Sc₂YLaO₆ [P4/mmm, no. 123] was studied in DFT-PBE, where its formation energy equals -3.20 eV per atom.

NiSi [F-43m] was studied in DFT (LDA) (remark: doubtful: it includes the strain energy of another functional's geometry), where its formation energy equals 0.30 eV per atom. Experimentally, NiSi (Pnma) has a formation enthalpy of -20.6 kcal/mol, or -0.447 eV/atom (298 K).

Within PET-MAD-S 1.6 (machine-learned potential), WAlN₂ [R3̄m, no. 166] is found to have a formation energy of -0.77 eV per atom.

Within DFT-r2SCAN, BiSbO2Se2 [Cmmm] (remark: doubtful: it includes the strain energy of another functional's geometry) is found to have a formation energy of -0.48 eV per atom.

Within rev-vdW-DF2, sodium metaphosphate (NaPO₃) [R3m, no. 160] is found to have a formation energy of -2.04 eV per atom. Measurements on NaPO3 (phase not stated) find a formation enthalpy of -288.6 kcal/mol, or -2.503 eV/atom (298 K).

Cr₃Ta₂CN₄ [Amm2, no. 38] was studied in revPBE (remark: doubtful: it includes the strain energy of another functional's geometry), where its formation energy equals -0.41 eV per atom.

MoTiSe₂S₂ [P6̄m2, no. 187] was studied in PET-MAD-S 1.6 (machine-learned potential) (remark: doubtful: it includes the strain energy of another functional's geometry), where its formation energy equals -1.02 eV per atom.

Within PET-OMat-S (machine-learned potential), ordered Zr₀.₅Ti₀.₅Si [Pmc2₁, no. 26] is found to have a formation energy of -0.83 eV per atom.

Zn₄Pd₂AuPt [Pmmm, no. 47] was studied in PET-OMat-S (machine-learned potential), where its formation energy equals -0.48 eV per atom.

ZrN [P-6m2] was studied in SCAN (remark: doubtful: it includes the strain energy of another functional's geometry), where its formation energy equals -1.60 eV per atom. In experiments on ZrN (Fm-3m), the formation enthalpy is -87 kcal/mol (298 K).

ordered W₀.₅Mo₀.₅Te₂ [P6̄m2, no. 187] was studied in PBE+D3(BJ), where its formation energy equals -0.17 eV per atom.

Within PBE+U, V₂CoNaO₆ [C2/m, no. 12] is found to have a formation energy of -2.11 eV per atom.

Within DFT (LDA), GeTe [F-43m] is found to have a formation energy of 0.28 eV per atom. In experiments on GeTe (R3m), the formation enthalpy is -49.6 kJ/mol (at 298 K).

Within SCAN, Al₅Ti₃ [Pmmm, no. 47] (remark: doubtful: it includes the strain energy of another functional's geometry) is found to have a formation energy of -0.45 eV per atom.

Within DFT (LDA), MoHfCSi [R3m, no. 160] (remark: doubtful: it includes the strain energy of another functional's geometry) is found to have a formation energy of -0.45 eV per atom.

Within PET-OMat-S (machine-learned potential), Cr₃Mo₃Ge₂ [R32, no. 155] is found to have a formation energy of -0.07 eV per atom.

Ru3Co2Cu [Pm] was studied in DFT-PBE, where its formation energy equals 0.22 eV per atom.

Within DFT-r2SCAN, magnesium zirconium trioxide (MgZrO₃) [Amm2, no. 38] (remark: doubtful: it includes the strain energy of another functional's geometry) is found to have a formation energy of -3.02 eV per atom.

Hf2TiN3 [I4/mmm] was studied in MACE-MPA-0 (machine-learned potential), where its formation energy equals -1.80 eV per atom.

Al₉NbTi₂ [C2/m, no. 12] was studied in DFT-r2SCAN, where its formation energy equals -0.45 eV per atom.

In₅P₂As₂Sb [R3m, no. 160] was studied in PBE+D3(BJ), where its formation energy equals -0.14 eV per atom.

Within DFT (LDA), Ta2O5 [Pmmn] is found to have a formation energy of -3.26 eV per atom. In the lab, Ta2O5 (β, orthorhombic) shows a formation enthalpy of -2047.3 kJ/mol.

Within MACE-MPA-0 (machine-learned potential), SnIn₂HgMg₂ [Pm, no. 6] is found to have a formation energy of -0.07 eV per atom.

MnNbSi₂ [Pmn2₁, no. 31] was studied in PET-OMat-S (machine-learned potential), where its formation energy equals -0.41 eV per atom.